Simulation summary

Formula & Symmetry & System & Functional & Volume [Å³/atom] & observed \\
\hline
HgCdZn$_2$O$_4$ & P3m1, #156 & - & PET-OMat-S (machine-learned potential) & 14.9 & - \\
TiPb$_2$O$_6$ & C222, #21 & - & DFT (r2SCAN) & 23.7 & - \\
SrZrPd$_2$Bi$_2$ & R3m, #160 & - & PET-OMat-S (machine-learned potential) & 26.3 & - \\
cobalt monophosphide & Pnma, #62 & - & DFT-PBEsol & 11.1 & volume = 11.66 Å³/atom (diffraction) \\
lithium hydroxide & P4/nmm, #129 & -0.8% [110] uniaxial strain & PBEsol+D3(BJ)-ATM & 8.2 & unstrained LiOH (P4/nmm): volume = 9.08 Å³/atom (diffraction) \\
Ba$_2$ZrSnO$_6$ & P4/mmm, #123 & - & MACE-MPA-0 (machine-learned potential) & 15.0 & - \\
niobium phosphide & I4$_1$md, #109 & - & DFT-PBE & 16.0 & - \\
CuBiS$_2$ & P3m1, #156 & pressure: 6 GPa & DFT (LDA) & 20.6 & CuBiS2 (Pnma) at ambient pressure: volume = 21.85 Å³/atom (diffraction) \\
AgCu$_2$Al & R$\bar{3}$m, #166 & pressure: 4 GPa & PET-MAD-S 1.6 (machine-learned potential) & 13.1 & - \\
gallium(II) sulfide & P$\bar{6}$m2, #187 & - & CHGNet 0.3.0+D3(BJ) (machine-learned potential) & 20.7 & GaS (P63/mmc): volume = 21.57 Å³/atom (diffraction) \\
Y$_2$PTe$_2$S & P$\bar{3}$m1, #164 & pressure: 2 GPa & PET-OMat-S (machine-learned potential) & 24.0 & - \\
TiMo2C3 & P-6m2 & +1.5% biaxial strain in the (0001) plane & DFT-PBE & 10.7 & - \\